DFT results

Crystal & Space group & System & Theory & Remark & net magnetic moment μ [Bohr magnetons per atom] & measured \\
\hline
RhAg$_{2}$ & I4/mmm, no. 139 & - & HSEsol & - & 0.36 & - \\
K$_{3}$EuBi$_{2}$S$_{6}$ & C2/m, no. 12 & - & r2SCAN & - & 0.50 & - \\
FeTiF$_{6}$ & P$\bar{1}$, no. 2 & - & PBEsol & not the ground state & 0.00 & - \\
L12 FePt$_{3}$ & - & - & r2SCAN+SOC & not the ground state & 1.15 & Fe0.25Pt0.75 (alloy, Fm-3m): saturation moment per atom 0.94 μB (4.2 K, magnetization) \\
CoFe & R-3m & - & HSE06 & - & 2.49 & CoFe (phase not stated): saturation moment per atom 2.4 μB (293 K) \\
YCo$_{2}$P$_{2}$ & Fmmm, no. 69 & - & HSE06 & - & 0.36 & - \\
CsRb$_{3}$Co$_{2}$O$_{4}$ & Amm2, no. 38 & - & Hartree-Fock & - & 0.60 & - \\
Co$_{8}$Al$_{3}$C & P422, no. 89 & in the unit cell of W$_{8}$Al$_{3}$C & PBEsol+SOC & - & 0.93 & - \\